Computed values

ZnHf$_{4}$N$_{2}$S [#187], neutral N interstitial (N$_{i}$), supercell size: 32 atoms by MGGAC => D(E) averaged from about 0.4 eV below to about 0.4 eV above E$_{F}$ 0.270 states/eV per atom
MgCoO3 [R-3], (10-11) surface, 8.1 Å film by r²SCAN => EA 4.52 eV
Sr4Cd2Bi3Sb [Cm] by MACE-MPA-0 (machine-learned potential) => ΔH$_{f}$ -0.75 eV/atom
Zn$_{2}$MgTe$_{3}$ [#36], neutral Zn-on-Mg antisite (Zn$_{Mg}$), 24-atom supercell, elemental reference states by HSE => formation energy E$_{f}$ 0.86 eV
CoFe$_{7}$(11$\bar{2}$0) surface [#187], 3.6 Å slab by r²SCAN (remark: doubtful: the cells may differ in a second way, such as a distortion that only some of them made, so their differences needn't come from the stated change) => D(E) averaged from about 0.2 eV below to about 0.2 eV above E$_{F}$ 0.811 states/eV per atom, spin polarisation in the vicinity of the Fermi level -46.11 %, maximum local spin moment 3.215 μB
OsCrTlO$_{6}$ [#149] by GGA-PBEsol => net magnetization 0.33 μB per atom
Ag2CdGeSe3Te [Cm], (010) surface, 8.4 Å film by DFT-LDA => EA 4.76 eV
Mo$_{3}$S$_{5}$Se [#156], Bi substitutional on Mo (Bi$_{Mo}$) (site 2 of 3), 1 out of 12 by r2SCAN+rVV10 => theoretical energy gap between occupied and unoccupied states 0.000 eV
PdScY [#157], neutral Pd monovacancy (V$_{Pd}$) (9-fold site), 27-atom supercell, elemental reference states by HSE (remark: doubtful: it includes the strain energy of another functional's geometry) => formation energy E$_{f}$ 3.68 eV
Ti$_{5}$Te(100) surface [#65], 8.1 Å slab by r²SCAN => work function φ 3.88 eV
Ni$_{3}$La$_{4}$Sb$_{8}$ [#42], Cd substitutional on Sb (Cd$_{Sb}$) (site 3 of 3), 1 out of 16 by r2SCAN+SOC => D(E) averaged from about 0.4 eV below to about 0.4 eV above E$_{F}$ 0.552 states/eV per atom
1T-SnSe2 [P-3m1] by MS-B86bl => theoretical largest gap near E$_{F}$ 0.847 eV, theoretical energy gap between occupied and unoccupied states 0.847 eV [experiment: band gap 1.21 eV (300 K, piezoreflectance)]
thallium hexafluorogermanate (Tl$_{2}$GeF$_{6}$) [#225], (110) surface plane, 6.0 Å slab by WC => valence band maximum below the vacuum level 7.79 eV
ReCsCl$_{6}$ [#148] by GGA-PBEsol => ΔH$_{f}$ -1.07 eV/atom
ScSb$_{5}$Se$_{3}$Te$_{6}$ [#1], neutral Te-on-Sb antisite (Te$_{Sb}$) (site 2 of 5), 30-atom supercell, elemental reference states by mBEEF (remark: doubtful: it includes the strain energy of another functional's geometry) => formation energy E$_{f}$ 1.05 eV
MgRb$_{2}$CsBr$_{5}$ [#71], Ca substitutional on Rb (Ca$_{Rb}$), 1 out of 8 by r²SCAN (remark: doubtful) => total magnetic moment per cell 0.250 μB, maximum local spin moment 0.048 μB
ordered W$_{0.5}$Mo$_{0.5}$S$_{1.5}$Se$_{0.5}$, Sb substitutional on Se (Sb$_{Se}$) in a sheet, 1 out of 6 by GGA-PBEsol (remark: doubtful) => work function φ 5.27 eV
Fr2MnCl4 [I4/mmm], neutral Cl vacancy (next to 1 Mn), 28-atom cell by HSE => theoretical largest gap near E$_{F}$ 3.826 eV, theoretical energy gap between occupied and unoccupied states 0.519 eV, total magnetic moment per cell 1 μB, maximum local spin moment 4.606 μB
Mg15Sb [P-6m2], Cu substituting for Mg (site 2 of 5), 1 in 45 by r²SCAN => length of lattice vector a 6.342 Å, cell parameter along the c axis 10.22 Å, mean dopant–neighbour distance over the 12 closest atoms 3.062 Å, relative change in volume per atom -1.635 %
Y$_{4}$AsTe$_{3}$(100) surface [#139], 6.0 Å slab by r2SCAN+SOC (remark: doubtful: it includes the strain energy of another functional's geometry) => specific surface energy 0.41 J/m2
Cu2InAlTe4 [I-4] by PET-OMat-S (machine-learned potential) => min. optical phonon freq. at Γ (imag. as negative) 48.17 cm^-1
InGa2Al5P8 [Pm], Zn substituting for Al (site 3 of 5), 1 in 10 by r²SCAN => substitution energy E$_{sub}$ 1.65 eV
La8Ge3AsTe4 [R-3m], neutral Te vacancy (site 2 of 2), 32-atom cell, from the pure elements by GGA-PBEsol => formation energy E$_{f}$ 4.06 eV
CdAg$_{2}$GeS$_{4}$(100) surface [#121], 5.6 Å slab by r²SCAN => valence band maximum below the vacuum level 6.08 eV